Computed values

Ba3Ru2O7 in I4/mmm by r2SCAN → volume 14.4 Å³ per atom
ZrCo3Ge3 in Fmmm by r2SCAN → volume 13.6 Å³ per atom
fluorite calcium difluoride by r2SCAN → volume 13.4 Å³ per atom [measured: volume 13.50 Å³/atom (100 K, diffraction)]
Ti5Hg in Pmmn by r2SCAN → volume 17.7 Å³ per atom
Li2ZnBe2O4 in Cm by r2SCAN → volume 10.5 Å³ per atom
Ho2(SO4)3 in P2/c by r²SCAN+rVV10 → volume 12.8 Å³ per atom
Zr2W3B3 in P-3m1 by r2SCAN → volume 13.8 Å³ per atom
Sc2Au3P4 in P-1 by r²SCAN+rVV10 → volume 20.0 Å³ per atom
Nb8C in P21/m by r2SCAN → volume 16.8 Å³ per atom
CrTiO4 in P2_1/c by r2SCAN → volume 9.9 Å³ per atom
Ba2In2SnN4 in P21/m by r2SCAN → volume 23.7 Å³ per atom
LiMnPtSn in F-43m by r2SCAN → volume 15.9 Å³ per atom
PmP2O6Br in C2/m by r²SCAN+rVV10 → volume 15.4 Å³ per atom
Y6O8(O2) in C2/m by r2SCAN → volume 14.3 Å³ per atom
ZrB8 in Cm by r2SCAN → volume 8.3 Å³ per atom
Mn7C in P4/mmm by r2SCAN → volume 13.4 Å³ per atom
GaGeSi2N5 in P21/m by r2SCAN → volume 11.2 Å³ per atom
Ni2SnO5 in C2/c by r²SCAN+U+rVV10 → volume 10.4 Å³ per atom
FeSi in P21/c by r2SCAN → volume 10.9 Å³ per atom
WBe2C2 in P6_3/mmc by r2SCAN → volume 8.1 Å³ per atom
Co2RhSi in Cmcm by r2SCAN → volume 11.8 Å³ per atom
RbU2O6 in P4mm by r2SCAN → volume 17.1 Å³ per atom
CaCrAs in P4/nmm by r2SCAN → volume 20.9 Å³ per atom
SrCuS2O6 in P21/c by r2SCAN → volume 14.1 Å³ per atom
NaAuHfO3 in Cm by r2SCAN → volume 14.0 Å³ per atom
Y2C3Sb in Pc by r²SCAN+rVV10 → volume 18.1 Å³ per atom
MgPd5P4 in P2_1/c by r²SCAN+rVV10 → volume 15.8 Å³ per atom
Ba2Cu2Se3 in Cm by r2SCAN → volume 30.0 Å³ per atom
KZn2Po2 in P-1 by r2SCAN → volume 32.8 Å³ per atom
Co3Tl4In3 in Im-3m by r2SCAN → volume 21.5 Å³ per atom
Zr2VB2 in P4/mbm by r2SCAN → volume 13.8 Å³ per atom
MgMoO3 in Pnma by r²SCAN+U → volume 10.7 Å³ per atom